InGaAsSb [#25], (001) plane strained biaxially by +2.4% / PET-MAD-S 1.6 (machine-learned potential) / lowest optical-branch frequency at the BZ center (negative for an imaginary mode): 58.87 1/cm
In4GaAs3Sb2 [Cm] / PET-OMAD-S+D3(BJ) (machine-learned potential) / lowest optical-branch frequency at the BZ center (negative for an imaginary mode): 35.87 1/cm
lead zirconate titanate 50/50 [#38] / PBE / lowest optical-branch frequency at the BZ center (negative for an imaginary mode): 45.17 1/cm / average ε∞: 6.142 / directionally averaged long-wavelength refractive index: 2.478; vs measured: PbZr0.5Ti0.5O3 (alloy, P4mm): refractive index = 2.54 (film, ellipsometry at 633 nm); PbZr0.5Ti0.5O3 (perovskite, P4mm): electronic permittivity = 5.64 (film, spectroscopic ellipsometry)
Ga [Cmce], +1% uniaxial strain along [010] / PBEsol / lowest optical-branch frequency at the BZ center (negative for an imaginary mode): 68.86 1/cm